crystal & symmetry & case & theory & remark & result & experimental value \\
\hline
rhombohedral Pd$_3$Se$_2$ & R32 & (10$\bar{1}$4) face & r2SCAN meta-GGA & - & surface energy per unit area 0.69 J/m2 & - \\
orthorhombic BaLa$_2$O$_4$ & Pnma & - & G0W0@r2SCAN (with r2SCAN's spin-orbit coupling added) & - & calculated minimum direct band gap (G0W0+SOC) 5.06 eV; smallest vertical gap minus band gap by single-shot GW including spin-orbit effects 0.07 eV & - \\
tetragonal Bi$_{31}$CoO$_{32}$Se$_{16}$ & P4mm & - & r2SCAN meta-GGA & - & volume per atom 18.6 Å3/atom & - \\
monoclinic Bi$_5$CuS$_8$ & C2 & neutral S vacancy (V$_\text{S}$) & r2SCAN+rVV10 & - & change in net spin moment caused by a single vacancy 0.00 μB & - \\
orthorhombic CaPtCd$_2$ & Cmcm & (010) face & r2SCAN meta-GGA & - & workfunction 3.04 eV & - \\
orthorhombic Ag$_8$Sn$_3$RuTe$_4$S$_8$ & Fmm2 & - & r2SCAN+rVV10 & - & density 5.58 g/cc; decomposition energy (negative if stable) 146 meV atom⁻¹; atomization energy per atom 3.39 eV atom⁻¹ & - \\
monoclinic Ta$_5$W & C2/m & (20$\bar{1}$) face & r2SCAN meta-GGA & - & surface energy per unit area 2.75 J/m2 & - \\
YHf3N4 & P63/mmc & - & r2SCAN meta-GGA & - & modulus of rigidity 163 GPa; Young's modulus 400 GPa & - \\
monoclinic SmCrO$_4$Br & C2/m & - & r2SCAN+rVV10 & 4f moments left out & net magnetization 0.00 μB per atom & - \\
Suzuki-type Li6MgCl8 & Fm-3m & - & r2SCAN+rVV10 & - & bulk modulus B 33 GPa & - \\
monoclinic NiP2 & C2/c & - & HSE06 hybrid DFT & - & calculated lowest direct bandgap 1.50 eV & band gap 0.5 eV (monoclinic, polycrystal, thermal gap extrapolated to 0 K, resistivity vs temperature) \\
monoclinic Ba$_{16}$LaMn$_7$O$_{32}$ & C2/m & - & r2SCAN+U & - & bulk modulus B 98 GPa & - \\
trigonal ordered Mg$_{0.2}$Hg$_{0.8}$O & P3m1 & - & r2SCAN+rVV10 & - & formation energy per atom -0.76 eV atom⁻¹ & - \\
triclinic Ca$_4$ZrTi$_3$Ge$_4$O$_{20}$ & P$\bar{1}$ & - & r2SCAN meta-GGA & - & density 4.23 g/cc; decomposition energy (negative if stable) 5 meV atom⁻¹; atomization energy per atom 6.03 eV atom⁻¹ & - \\
Ni3(AsO4)2 & Cmce & - & r2SCAN+U+rVV10 & - & formation energy per atom -1.41 eV atom⁻¹ & Ni3(AsO4)2 (phase not stated): formation enthalpy -1849.3 kJ/mol (298.15 K) \\
monoclinic Cs$_{20}$Bi$_{16}$N & Pm & non-spin-polarized & r2SCAN+rVV10 & - & density 5.85 g/cc; atomization energy per atom 2.13 eV atom⁻¹; N(E$_F$) 0.443 per eV per atom & - \\
Mg3ZrCu8 & P3m1 & (10-11) surface & r2SCAN meta-GGA & - & surface energy per unit area 1.56 J/m2 & - \\
RbAlMo2O8 & P-3m1 & - & r2SCAN+rVV10, without spin-orbit coupling, over all directions & - & electron effective mass 5.82 m₀ & - \\
orthorhombic Pr$_2$Zr$_3$O$_8$Br$_2$ & Pbcn & - & r2SCAN meta-GGA & - & volume per atom 17.0 Å3/atom & - \\
orthorhombic Gd$_{11}$Al$_{20}$SbO$_{48}$ & F222 & - & r2SCAN meta-GGA & - & volume per atom 11.1 Å3/atom & - \\
La4SiTe3 & I4/mmm & - & r2SCAN+rVV10 & - & net magnetization 0.00 μB per atom & - \\
tetragonal ZrCu$_2$Si$_2$ & I4/mmm & (103) face & r2SCAN meta-GGA & - & workfunction 4.43 eV & - \\
tetragonal FeCo$_4$Ga$_3$ & P4/mmm & - & r2SCAN meta-GGA & - & modulus of rigidity 98 GPa; Young's modulus 250 GPa & - \\
RbW2O6 & R3m & (10-11) surface & r2SCAN meta-GGA & - & surface energy per unit area 0.67 J/m2 & - \\
orthorhombic RbFeF$_3$ & Cmmm & - & r2SCAN+U & - & bulk modulus B 77 GPa & - \\
tetragonal ThNi$_2$Zn$_9$ & I4$_1$/amd & - & r2SCAN meta-GGA & - & formation energy per atom -0.29 eV atom⁻¹ & - \\
Ag2CdSiTe2Se2 & C2 & - & r2SCAN+rVV10 & - & density 5.73 g/cc; decomposition energy (negative if stable) 60 meV atom⁻¹; atomization energy per atom 3.15 eV atom⁻¹ & - \\
NaCl-type sodium bromide & - & - & r2SCAN+rVV10 & - & volume per atom 25.7 Å3/atom & volume 26.65 Å³/atom (305 K, diffraction) \\
trigonal Ba$_8$Ti$_3$Nb$_4$O$_{24}$ & P3m1 & - & HSE06 hybrid DFT & - & calculated VBM–CBM gap 3.57 eV & - \\
tetragonal ZrPd$_6$Au & P4/mmm & - & r2SCAN, for its lowest face & - & surface energy 1.39 J/m2; work function Φ 5.06 eV & - \\
cubic La$_3$GaO & Pm$\bar{3}$m & - & r2SCAN+rVV10 & - & modulus of rigidity 40 GPa; Young's modulus 102 GPa & - \\
CsCl-type CuBe & - & - & r2SCAN meta-GGA & - & formation energy per atom -0.11 eV atom⁻¹ & - \\